r2SCAN meta-GGA run on cubic MgGdCu2 in Fm-3m finished: atomic volume = 18.4 A^3/atom
SevenNet-0 (machine-learned potential) run on trigonal Mg2HgZn5Se8 in P3m1, +3% uniaxial deformation along [11-20] finished: total energy per atom referenced to zero strain = 3.364 meV/atom, uniaxial stress σ (positive in tension) = 1.442 GPa
SevenNet-l3i5 (machine-learned potential) run on tetragonal Ru8Ga in I4/mmm finished: single-crystal elastic constant C44 = 100.9 GPa, Poisson's ratio (Voigt–Reuss–Hill average) = 0.392, longitudinal sound speed in the polycrystalline material = 5.762 km s⁻¹, shear sound speed (polycrystalline) = 2.433 km s⁻¹, Debye temperature derived from elastic moduli = 338.8 K
optB86b-vdW run on rhombohedral Mo2O3 in R-3c, +0.5% uniaxial deformation along [11-20] finished: mean density of states in a window of roughly ±0.2 eV centred on EF = 0.157 states/eV per atom
MACE-MPA-0 (machine-learned potential) run on tetragonal W5Ru3 in P4/mmm (remark: doubtful: the cell is unstable against strain in DFT) finished: single-crystal elastic constant C11 = 230.3 GPa, single-crystal elastic constant C12 = 332.4 GPa, single-crystal elastic constant C13 = 270.5 GPa, single-crystal elastic constant C33 = 410.0 GPa, single-crystal elastic constant C44 = 107.8 GPa
PBEsol+SOC run on monoclinic CsAlSe3 in Cc, biaxially strained by +1.6% in the (001) plane finished: calculated smallest valence-to-conduction band gap at the same k-point = 1.826 eV
DFT (PBEsol) run on orthorhombic InGaAlN3 in Cmc2_1 finished: G_Hill = 85.58 GPa, aggregate Young's modulus Y (VRH) = 220.2 GPa, Poisson's ratio (Voigt–Reuss–Hill average) = 0.286, empirically predicted hardness HV = 12.92 GPa, longitudinal sound speed in the polycrystalline material = 7.077 km s⁻¹
PET-OMat-S (machine-learned potential) run on monoclinic BeCd2Se3 in Cc (remark: without LO-TO splitting) finished: highest Γ-point phonon frequency = 451 1/cm
DFT (PBEsol) run on tetragonal RhPt2Sn in P4/mmm, +1.2% uniaxial deformation along [110] (remark: without LO-TO splitting) finished: highest Γ-point phonon frequency = 203 1/cm
optB86b-vdW run on chalcopyrite AgAlTe2 finished: atomic volume = 30.6 A^3/atom; vs expt.: volume 29.31 Å³/atom (diffraction)
r2SCAN meta-GGA run on Rb2SrPb2Se4 in C2/m finished: average of the 14 shortest interatomic distances from the Rb site = 3.984 Å
PBEsol on HSE06 bands + SOC run on Ca2SeTe in P4/mmm finished: electron mobility (directional average, 300 K) = 62.89 cm²/(V s), in-plane (basal) electron mobility at room temperature = 73.86 cm²/(V s), electron mobility (∥ c, 300 K) = 40.96 cm²/(V s), p-type carrier mobility at room temperature (orientational average) = 50.30 cm²/(V s), μh in the basal plane at room temperature = 57.17 cm²/(V s), c-axis hole mobility at room temperature = 36.56 cm²/(V s)
r2SCAN meta-GGA run on rhombohedral ZnS in R3m, biaxially strained by +3% in the (0001) plane finished: lowest ω_opt(Γ) (< 0 if imaginary) = 58.52 1/cm
rMGGAC run on orthorhombic B2S3 in Cmc2_1 finished: calculated smallest valence-to-conduction band gap at the same k-point = 2.842 eV
HSE06 hybrid DFT run on rhombohedral Cd2Ni3Si in R-3m finished: single-crystal elastic constant C33 = 295.8 GPa, single-crystal elastic constant C44 = 59.21 GPa, Poisson's ratio (Voigt–Reuss–Hill average) = 0.306, longitudinal sound speed in the polycrystalline material = 5.121 km s⁻¹, shear sound speed (polycrystalline) = 2.708 km s⁻¹, Debye temperature derived from elastic moduli = 377.2 K
r²SCAN+D3(BJ) run on monoclinic Ag2Hf2NbPO10 in C2 finished: relative permittivity εr (electronic contribution, averaged over directions) = 3.814, direction-averaged n(0) = 1.953